Computed values

Within r2SCAN+D3(BJ)-ATM+SOC, the B_C defect in Mo2GaC MAX phase (space group P6_3/mmc) (1 out of 8) is found to have a substitution energy E_sub of -0.47 eV. The C_i^{×} defect in RbC3O3 (space group C2/m) (28-atom supercell) was studied in DFT-PBEsol, where its median optical transition energy equals 1.640 eV. Within hybrid DFT (HSE06), the (110) surface of BaPdSn (space group P213) (10.0 Å film) is found to have a theoretical band gap of 0.00 eV. Within LDA+U, TaVO5 (space group Pnma) is found to have a theoretical largest energy gap near the Fermi level of 2.380 eV and a theoretical HOMO-LUMO gap of 2.380 eV. Within hybrid DFT (HSE06), the Sc_Ca defect in a sheet of CaS2O6 (1 out of 4) is found to have an ionization potential of 3.90 eV. The Pt_Ca defect in brownmillerite Ca2Al2O5 (1 out of 8) was studied in GW (G₀W₀@HSE06), where its theoretical largest energy gap near the Fermi level equals 5.010 eV and its theoretical HOMO-LUMO gap equals 5.010 eV. Within LAK, D1a WNi4 is found to have a DOS near E_F (about ±0.4 eV) of 0.958 states/eV per atom. Within rev-vdW-DF2, Y5Te (space group P4/mmm) (remark: doubtful: it includes the strain energy of another functional's geometry) is found to have an enthalpy of formation of -0.37 eV atom⁻¹. Within hybrid DFT (HSE06), the (010) surface of BeHgS2 (space group Pmn21) (7.6 Å film) is found to have an E_surf of 0.27 J m⁻². The Ba_Y defect in orthorhombic LaYO3 (doped with 12.5% barium) was studied in hybrid DFT (HSE06), where its theoretical largest energy gap near the Fermi level equals 3.765 eV, its theoretical HOMO-LUMO gap equals 1.871 eV, its total spin magnetic moment of the cell equals 1 μ_B and its highest spin magnetic moment among all atomic sites equals 0.689 μ_B. Se substituting for C (site 1 of 2) in TaNb2CN2 (space group P3m1) (1 in 8) was studied in DFT (r2SCAN), where its substitution energy E_sub equals 4.47 eV. When Ga0.4Al0.6N (alloy, wurtzite, P63mc) is measured, the band gap is 4.72 eV (film, 295 K, optical transmission). Within HSE03, the V_N^{×} defect (site 5 of 5) in ordered Ga0.4Al0.6N (space group R3m) (40-atom supercell) (remark: doubtful: the moment doesn't fit the electron count, so bands are partly filled on this k-mesh) is found to have a theoretical largest energy gap near the Fermi level of 2.591 eV, a theoretical HOMO-LUMO gap of 0.000 eV, a total spin magnetic moment of the cell of 0.750 μ_B and a highest spin magnetic moment among all atomic sites of 0.033 μ_B. The (010) surface of LaTaN2O (space group Pmc2_1) (11.3 Å thick film) was studied in HISS, where its electron affinity equals 3.04 eV. The (100) surface of Cs2PtF4Cl2 (space group I4/mmm) (10.4 Å thick film) was studied in DFT (r2SCAN), where its electron affinity equals 4.79 eV. CaY2Au2AgIn3 (space group Imm2) was studied in hybrid DFT (HSE06), where its cell volume per atom equals 23.2 A^3/atom. Within DFT-PBEsol, Mg4ZnSTe4 (space group P1) is found to have an effective mass of electrons of 0.16 m_e.